First-principles data

At the PET-MAD-S 1.6 (machine-learned potential) level, Mg$_2$Hg$_3$Te$_5$ (I$\bar{4}$m2) shows a second-order elastic constant C$_{44}$ of 16.96 GPa, a VRH Poisson's ratio of 0.374, a polycrystalline longitudinal elastic wave velocity v$_l$ of 2.900 km s⁻¹, a v$_t$ (polycrystal) of 1.300 km s⁻¹ and a Debye temperature from elastic wave velocities of 133.8 K.
At the r2SCAN+rVV10 level, Ge$_4$SSe$_3$ (Pm) shows an average electron effective mass of 0.27 m₀.
According to PET-MAD-S 1.6 (machine-learned potential), ZrPdSi (Pnma) (+1.5% biaxial strain in the (001) plane) has a mean atomic volume of 16.8 A^3/atom.
According to DSH, HfZrSi$_2$O$_8$ (P$\bar{4}$2m) has a strong optical absorption onset E$_{onset}$ at 10 μm⁻¹ of 7.101 eV, a reflectivity at 589 nm of 10.74 %, a RI at 589 nm of 1.975, a k (589 nm) of 0.000, a RI at 193 nm of 2.276 and a k (193 nm) of 0.124.
According to r2SCAN, L12 Fe3Pt (Pm-3m) has a maximum site-projected spin moment of 3.146 μ_B. As measured, it has an ordered moment of 2.7 μB (Cu3Au type, for Fe, 4.2 K, atomically ordered).
At the PBEsol level, NbMoCu3Al3 (Pmm2) (-1.2% uniaxial strain along [001]) shows a computed band gap of 0.00 eV.
At the PBEsol level, MnFe$_3$Co$_3$Pt (P4mm) (remark: not the ground state) shows a G$_{Hill}$ of 68.04 GPa, a VRH Young's modulus of 181.3 GPa, a second-order elastic constant C$_{11}$ of 222.4 GPa, a second-order elastic constant C$_{12}$ of 180.3 GPa, a second-order elastic constant C$_{13}$ of 141.8 GPa and a second-order elastic constant C$_{33}$ of 249.4 GPa.
At the HSE06+D3 level, C$_{12}$H$_{12}$N$_2$O$_2$ (P$\bar{1}$) (at a pressure of 3 GPa) shows a computed direct band gap of 0.805 eV.
According to TM, In$_5$GaP$_2$As$_4$ (P4mm) (remark: doubtful: it includes the strain energy of another functional's geometry) has a heat of formation of -0.03 eV per atom.
At the LDA level, NbWZr$_2$S$_8$ (P3m1) shows a DOS within ~0.4 eV of E$_F$ of 0.331 states/eV per atom.
According to rVV10, TaVW$_6$S$_{12}$Se$_4$ (Imm2) has a DOS within ~0.4 eV of E$_F$ of 0.168 states/eV per atom, a spin polarization ratio near the Fermi energy of 3.43 % and a maximum site-projected spin moment of 0.968 μ_B.
According to PBEsol, TaPdHg$_2$ (P4/mmm) has a DOS within ~0.2 eV of E$_F$ of 1.069 states/eV per atom and a Fermi-surface average of v$_F$ of 3.161 10⁵ m/s.
According to LDA, AgTePSe (R3m) has a computed band gap of 0.20 eV.
According to CHGNet 0.3.0 (machine-learned potential), MnIrCoSn (F$\bar{4}$3m) (under uniaxial strain of +1% in the [110] direction) has a strain energy of -0.031 meV atom⁻¹ and a uniaxial stress (tension positive) of -0.128 GPa.
At the LDA level, ScTaAu8 (P4/m) shows a DOS within ~0.2 eV of E$_F$ of 0.337 states/eV per atom.
According to PBEsol+DMFT, FePt$_2$Ni (I4/mmm) has a maximum PM-phase persistent d-shell moment of 2.707 μ_B and a largest equal-time local magnetic moment of any d shell of 2.901 μ_B.
At the SevenNet-0 (machine-learned potential) level, MoAl$_8$ (I4/mmm) (remark: doubtful: it relaxed to a cell whose proportions differ from the given one's by over 8%) shows a second-order elastic constant C$_{11}$ of 91.59 GPa, a second-order elastic constant C$_{12}$ of 93.96 GPa, a second-order elastic constant C$_{13}$ of 76.33 GPa, a second-order elastic constant C$_{33}$ of 99.04 GPa and a second-order elastic constant C$_{44}$ of 3.91 GPa.
According to r2SCAN, NbMo$_2$CrN$_4$ (P3m1) (remark: doubtful: two programs disagree under PBEsol) has a c-axis lattice parameter of 11.12 Å and an average distance from the Nb site to its 6 nearest neighbors of 2.207 Å.
According to rVV10, C3H5N9 (P-1) (+3% biaxial strain in the (001) plane) has a mean atomic volume of 10.0 A^3/atom. In experiments on unstrained C3H5N9 (P-1), the volume is 9.92 Å³/atom (150 K, diffraction).
According to r2SCAN, SbGa3Se4Te2 (Cm) (-0.8% uniaxial strain along [100]) has a maximum distance from Ga to its first-shell neighbors of 2.670 Å and an avg. transverse strain ε$_T$ of 0.221 %.
According to PBEsol, Hf$_2$MnCo$_3$ (R$\bar{3}$m) ((0001) plane strained biaxially by -1%) (remark: doubtful) has a magnetocrystalline anisotropy energy (MAE, easy axis positive) of -0.241 meV atom⁻¹ and a MAE per unit volume (positive for easy-axis anisotropy) of -2.963 MJ/m³.
At the SevenNet-0+D3(BJ) (machine-learned potential) level, Si$_6$H$_{16}$O$_4$P$_2$ (P$\bar{1}$) (remark: doubtful: it relaxed to a cell whose proportions differ from the given one's by over 8%) shows a mean atomic volume of 11.6 A^3/atom.
According to PBEsol, ZrWCoSi$_2$ (I$\bar{4}$m2) ((001) plane strained biaxially by +1.5%) has a perpendicular strain ε$_⊥$ along the (001) normal of -1.593 %.
At the r2SCAN level, Sc$_2$HfN$_3$ (P$\bar{3}$m1) shows a DOS within ~0.2 eV of E$_F$ of 0.174 states/eV per atom.